sphalerite ZnSe | DFT (PBEsol) (remark: without LO-TO splitting) | highest optical phonon frequency at Γ: 209 cm⁻¹ [lab value: highest zone-centre phonon 205 cm⁻¹ (zinc blende, powder, 300 K, Raman scattering)]
naquite (FeSi) | DFT (PBE) (remark: without LO-TO splitting) | highest optical phonon frequency at Γ: 465 cm⁻¹ [lab value: highest zone-centre phonon 454 cm⁻¹ (cubic B20, single crystal, 4 K, far-infrared reflectivity)]
perovskite KMgF3 [Pm-3m] | DFT (PBEsol) (remark: without LO-TO splitting) | highest optical phonon frequency at Γ: 469 cm⁻¹ [lab value: highest zone-centre phonon 456.7 cm⁻¹ (single crystal, infrared reflectivity at room temperature)]
Al3NP2 [P3m1] | DFT (PBEsol) (remark: without LO-TO splitting) | highest optical phonon frequency at Γ: 667 cm⁻¹
WMo2 [I4/mmm] | EAM (force field) (remark: without LO-TO splitting) | highest optical phonon frequency at Γ: 245 cm⁻¹
ScAlAs2 [P3m1] | DFT-LDA (remark: without LO-TO splitting) | highest optical phonon frequency at Γ: 331 cm⁻¹
Pb2NH [R-3m] | DFT (PBEsol) (remark: without LO-TO splitting) | highest optical phonon frequency at Γ: 424 cm⁻¹
Ir2RhPt [P4mm] | PET-MAD-S 1.6 (machine-learned potential) (remark: without LO-TO splitting) | highest optical phonon frequency at Γ: 212 cm⁻¹
ordered AlAs0.5Sb0.5 [P-4m2], biaxial ε∥ = -1%, (001) plane | PBEsol+SOC (remark: without LO-TO splitting) | highest optical phonon frequency at Γ: 361 cm⁻¹
rock-salt ZrC | DFT (PBEsol) (remark: without LO-TO splitting) | highest optical phonon frequency at Γ: 440 cm⁻¹ [lab value: zone-centre TO phonon 13 THz (zone-centre optical mode, TO and LO not distinguished)]
cubic CeO2, biaxial ε∥ = -1%, (001) plane | r2SCAN meta-GGA (remark: without LO-TO splitting) | highest optical phonon frequency at Γ: 452 cm⁻¹ [lab value: unstrained CeO2 (cubic fluorite, Fm-3m): highest zone-centre phonon 462 cm⁻¹ (powder, Raman spectroscopy)]
xenotime YPO4 | DFT (PBE) (remark: without LO-TO splitting) | highest optical phonon frequency at Γ: 1013 cm⁻¹ [lab value: highest zone-centre phonon 1056 cm⁻¹ (295 K, micro-Raman)]
PdTi [P4/mmm] | DFT (PBEsol) (remark: without LO-TO splitting) | highest optical phonon frequency at Γ: 232 cm⁻¹
KYSe2 [R-3m] | DFT (PBEsol) (remark: without LO-TO splitting) | highest optical phonon frequency at Γ: 211 cm⁻¹
NaAs3 [R-3m] | r2SCAN meta-GGA (remark: without LO-TO splitting) | highest optical phonon frequency at Γ: 401 cm⁻¹
half-Heusler HfNiSn [F-43m] | DFT (PBEsol) (remark: without LO-TO splitting) | highest optical phonon frequency at Γ: 231 cm⁻¹
rock-salt ScAs [Fm-3m] | DFT (PBEsol) (remark: without LO-TO splitting) | highest optical phonon frequency at Γ: 248 cm⁻¹
TaN [P63/mmc] | r2SCAN meta-GGA (remark: without LO-TO splitting) | highest optical phonon frequency at Γ: 683 cm⁻¹
PdAgSnSb [P3m1] | DFT (PBEsol) (remark: without LO-TO splitting) | highest optical phonon frequency at Γ: 194 cm⁻¹
full-Heusler TiNi2Sn, external pressure of 6 GPa | PET-OMAD-S (machine-learned potential) (remark: without LO-TO splitting) | highest optical phonon frequency at Γ: 227 cm⁻¹
ordered Ta0.5Nb0.5N [P-6m2] | r2SCAN meta-GGA (remark: without LO-TO splitting) | highest optical phonon frequency at Γ: 622 cm⁻¹
breithauptite (NiSb) | DFT (PBEsol) (remark: without LO-TO splitting) | highest optical phonon frequency at Γ: 266 cm⁻¹
antifluorite Na2O | DFT (PBE) (remark: without LO-TO splitting) | highest optical phonon frequency at Γ: 268 cm⁻¹
LiBaAs [P-6m2] | SevenNet-0 (machine-learned potential) (remark: without LO-TO splitting) | highest optical phonon frequency at Γ: 301 cm⁻¹